HSE06@PBE run on InGa2AlP4 (Cm), (010) biaxial strain, ε = +1% finished: theoretical minimum vertical band gap = 2.038 eV
GLLB-SC run on FeOCl-type zirconium nitride chloride finished: theoretical minimum vertical band gap = 3.523 eV [experiment: ZrNCl (R-3m): smallest direct gap 3.4 eV (at an unstated temperature, by optical absorption)]
PBE+D3+SOC run on CsCu3S2 (P-3m1), -1.5% uniaxial strain along [1-100] finished: theoretical minimum vertical band gap = 1.888 eV
r²SCAN run on Al2PSb (R3m), on the lattice of Al2PAs finished: theoretical minimum vertical band gap = 1.077 eV
r²SCAN run on InGa3As4 (P3m1) finished: theoretical minimum vertical band gap = 0.373 eV [experiment: In0.25Ga0.75As (alloy, F-43m): band gap 1.18 eV (film, strained on GaAs, optical measurement)]
PBEsol run on MgZnO2 (R-3m) finished: theoretical minimum vertical band gap = 2.880 eV [experiment: MgZnO2 (alloy, P63mc): band gap 4.5 eV (film)]
GW (G0W0@PBE) run on Ga2AlSb3 (P3m1) finished: theoretical minimum vertical band gap = 0.736 eV
LDA run on ScInN2 (P3m1) finished: theoretical minimum vertical band gap = 1.573 eV
PBE run on CdZnO2 (Pmc21), +1% uniaxial strain along [100] (remark: doubtful: the gap is so narrow that the bands may be crossed or inverted) finished: theoretical minimum vertical band gap = 0.091 eV
LDA run on 24R-silicon carbide (R3m) finished: theoretical minimum vertical band gap = 2.845 eV [experiment: SiC (cubic, F-43m): smallest direct gap 6.0 eV (300 K)]
HSE06@PBE run on spinel magnesium orthosilicate finished: theoretical minimum vertical band gap = 6.956 eV [experiment: Mg2SiO4 (forsterite, Pnma): band gap 8.8 eV]
PBE run on Na2PtI6 (Fm-3m) finished: theoretical minimum vertical band gap = 0.254 eV
HSEsol run on CdSiN2 (P3m1) finished: theoretical minimum vertical band gap = 0.416 eV
GW (G0W0@PBE) run on indium fluoride (Pm-3m), (001) biaxial strain, ε = -2.4% finished: theoretical minimum vertical band gap = 8.475 eV [experiment: unstrained InF3 (R-3c): band gap 8.2 eV]
HSE06 run on HfZrTi2O8 (Pmm2) finished: theoretical minimum vertical band gap = 3.742 eV
PBE0@PBE run on CdZn2Se3 (P3m1), ε = +1.5% along [11-20], all other strain components zero finished: theoretical minimum vertical band gap = 2.361 eV
TPSS run on β-germanium nitride (P63/m) finished: theoretical minimum vertical band gap = 2.292 eV
WC run on In7P5As2 (R3m), uniaxial [0001] strain of -2.4% finished: theoretical minimum vertical band gap = 0.376 eV
HSE06 run on Sn3TeSSe4 (Cm) finished: theoretical minimum vertical band gap = 1.289 eV
HSE06@PBE run on tungsten ditelluride, nanosheet, -3% uniaxial strain along the shortest lattice vector (remark: doubtful: the step to a band edge, which was taken from another method's bands, may not hold here) finished: theoretical minimum vertical band gap = 1.943 eV
GW (G0W0@PBE) run on LuTaO4 (P-4m2) (remark: doubtful: the step to a band edge, which was taken from another method's bands, may not hold here) finished: theoretical minimum vertical band gap = 2.585 eV
HSE06@PBE run on WMoSe2Te2 (P-6m2), (0001) biaxial strain, ε = +0.5% (remark: doubtful: the step to a band edge, which was taken from another method's bands, may not hold here) finished: theoretical minimum vertical band gap = 0.921 eV
r²SCAN+D3(BJ) run on GaBNP (P-6m2) finished: theoretical minimum vertical band gap = 1.143 eV
HSE06@PBE run on Ba2LaTaO6 (Pmm2), at 8 GPa finished: theoretical minimum vertical band gap = 3.673 eV
PBE run on GeSi3 (P-4m2) finished: theoretical minimum vertical band gap = 0.639 eV
LDA run on CdZnTe2 (I-42d) finished: theoretical minimum vertical band gap = 0.779 eV
PBEsol0 run on TiSO5 (Pnma), at 1.5 GPa finished: theoretical minimum vertical band gap = 4.433 eV
PBE0 run on HgMgSeTe (Pmm2), constrained to the HgCdSeTe lattice finished: theoretical minimum vertical band gap = 1.650 eV
r²SCAN run on Ruddlesden-Popper Sr2ZrO4 (I4/mmm), -4.5% biaxial strain in the (001) plane, other dimensions held finished: theoretical minimum vertical band gap = 4.189 eV
PBE run on Sb2SeTe2, nanosheet, +4.8% in-plane biaxial strain finished: theoretical minimum vertical band gap = 0.763 eV
B3LYP run on HfTiGe2O8 (Immm) finished: theoretical minimum vertical band gap = 3.341 eV
GW (G0W0@PBE) run on InGaS2 (R3m) finished: theoretical minimum vertical band gap = 1.870 eV